{"formula": "magnesium peroxide", "sg": "Pa-3", "xc": "optB88-vdW", "calculated band gap Eg [eV]": 3.78, "expt.": "MgO2 (Pa-3): optical gap = 4.41 eV (nanostructure, UV-Vis absorption)"}
{"formula": "beta-molybdenum digermanide", "sg": "I4/mmm", "xc": "HSE06", "calculated band gap Eg [eV]": 0.00, "expt.": "MoGe2 (phase not stated): band gap = 0 eV (metallic, no gap)"}
{"formula": "ordered Mo0.5W0.5GeSi", "sg": "Cmmm", "xc": "LAK", "calculated band gap Eg [eV]": 0.00}
{"formula": "BI3", "sg": "P63/m", "xc": "HSE06+D3", "calculated band gap Eg [eV]": 3.74}
{"formula": "YScV2O8", "sg": "I-4", "xc": "DD-RSH-CAM", "calculated band gap Eg [eV]": 5.33}
{"formula": "germanium diselenide", "sg": "P63mc", "case": "(0001) biaxial strain, ε = -1.5%", "xc": "r2SCAN+rVV10", "calculated band gap Eg [eV]": 0.00, "expt.": "unstrained GeSe2 (amorphous): optical gap = 2.18 eV (298 K, Tauc gap)"}
{"formula": "Ag4S3O3", "sg": "P1", "case": "(100) biaxial strain, ε = +2%", "xc": "LDA", "remark": "doubtful: the gap is so narrow that the bands may be crossed or inverted", "calculated band gap Eg [eV]": 0.06}
{"formula": "HfSnSe2Te2", "sg": "C2/m", "xc": "HISS", "calculated band gap Eg [eV]": 0.00}
{"formula": "RuRhPtAl3", "sg": "Amm2", "xc": "HSE06", "calculated band gap Eg [eV]": 0.00}
{"formula": "BaPt2As", "sg": "I-42d", "case": "uniaxial strain ∥ [110]: -1%", "xc": "HISS", "calculated band gap Eg [eV]": 0.00}
{"formula": "KMg4As3", "sg": "R-3m", "xc": "r2SCAN+D3(BJ)", "calculated band gap Eg [eV]": 1.40}
{"formula": "Ti2CGe", "sg": "R3m", "xc": "HSE12", "calculated band gap Eg [eV]": 0.00, "expt.": "Ti2CGe (P63/mmc): band gap = 0 eV (a metal, no gap)"}
{"formula": "Na2ThAs2", "sg": "P-3m1", "case": "at the lattice parameters of Na2ThP2", "xc": "PBEsol", "calculated band gap Eg [eV]": 1.20}
{"formula": "ordered La3SbSe1.5S0.5", "sg": "C2", "xc": "HSE06", "calculated band gap Eg [eV]": 0.00}
{"formula": "MoPdZn2", "sg": "P4/mmm", "case": "at the lattice parameters of NbPdZn2", "xc": "r2SCAN+SOC", "calculated band gap Eg [eV]": 0.00}
{"formula": "Mo2CuC", "sg": "P63/mmc", "xc": "HSE06", "calculated band gap Eg [eV]": 0.00}
{"formula": "TiSiC2", "sg": "Pmn21", "xc": "HSE06", "calculated band gap Eg [eV]": 1.76}
{"formula": "ordered Cd0.5Mg0.5S0.25Se0.75", "sg": "Amm2", "xc": "CAM-B3LYP", "calculated band gap Eg [eV]": 5.08}
{"formula": "alpha-cristobalite silica", "case": "(110) biaxial strain, ε = +1%", "xc": "PBEsol", "calculated band gap Eg [eV]": 5.55, "expt.": "unstrained SiO2 (phase not stated): band gap = 9.0 eV (indirect)"}
{"formula": "MoIrSi", "sg": "Imma", "case": "on the lattice of MoIrAl", "xc": "HISS", "calculated band gap Eg [eV]": 0.00}
{"formula": "boron monoselenide", "sg": "R-3m", "xc": "r2SCAN+D3(BJ)", "remark": "doubtful: the cell may not be fully relaxed", "calculated band gap Eg [eV]": 2.03}
{"formula": "Zr2Cu2Si2AsP", "sg": "P4mm", "xc": "LAK", "calculated band gap Eg [eV]": 0.00}
{"formula": "B33 ZrAl", "xc": "PBEsol", "calculated band gap Eg [eV]": 0.00, "expt.": "band gap = 0 eV (metallic, no gap)"}
{"formula": "ScRu2P2", "sg": "I4/mmm", "xc": "r2SCAN+rVV10", "calculated band gap Eg [eV]": 0.00}